Computed values

crystal  space group  case  method  remark  result  measured
InNbO₄  Cmmm  -  PBE  -  theoretical direct gap Eg,dir 2.097 eV  -
Mo  Im3̄m  -  PBE+D3(BJ)-ATM+SOC  -  bulk modulus B 275 GPa  bulk modulus = 263 GPa (bcc, polycrystal)
ZrHfO₄  P4̄m2  uniaxially strained by +3.6% along [110]  PET-OMat-S (machine-learned potential)  -  strain energy 17.86 meV/atom; longitudinal stress in uniaxial tension (+) or compression (−) 13.86 GPa  -
Au  Fm3̄m  biaxially strained by +1.5% in the (001) plane  WC  -  theoretical energy band gap 0.00 eV  unstrained Au (Fm-3m): band gap = 0 eV (a metal, no gap)
K₂Fe₄Zn₂O₇  P4₂/mnm  -  r2SCAN  -  magnetization M 0.00 μ_B/atom  -
Cr₂AlGaO₆  R3  -  PET-OMat-S (machine-learned potential)  not the ground state  GH 109.6 GPa; polycrystalline Young's modulus (Hill) 279.2 GPa; elastic modulus C11 368.3 GPa; elastic modulus C12 142.0 GPa; elastic modulus C13 127.1 GPa; elastic modulus C33 324.9 GPa  -
SrGa2  P6/mmm  -1.5% uniaxial strain along [1-100]  PET-MAD-S 1.6 (machine-learned potential)  -  cell volume per atom 25.1 A^3/atom  -
In₅Bi₃  I4/mcm  uniaxial [110] strain of +1.5%, laterally clamped  PBE  -  density of states within about 0.4 eV of the Fermi energy 0.546 states/eV per atom; strain energy 0.807 meV/atom; longitudinal stress in uniaxial tension (+) or compression (−) 0.807 GPa  -
Cd₃S₂Te  I4̄m2  -  HSE03  -  theoretical direct gap Eg,dir 1.171 eV  -
CoB  Pnma  +2.4% uniaxial strain along [010]  PBE  -  lattice constant a 5.125 Å; lattice parameter b 3.138 Å; unit-cell edge length c 3.900 Å; crystallographic density Dx 7.385 g/cc; mean NN distance 1.972 Å; minimum distance from Co to its nearest neighbors 2.069 Å  CoB (Pnma): a = 5.25, b = 3.042, c = 3.956 Å (powder X-ray diffraction, on the paper's own axes); unstrained CoB (Pnma): density = 7.25 g/cm³ (single crystal, 291 K, specific gravity)
OsSe₂  Pnnm  -  PBE  without LO-TO splitting  maximum zone-center phonon frequency (no LO-TO splitting) 294 cm⁻¹  -
Nb₄Te₃SSe₄  -  two-dimensional (2D) nanosheet, uniaxial strain εxx = +0.8%, x ∥ shortest lattice vector  PBEsol  doubtful  electron work function 4.92 eV  -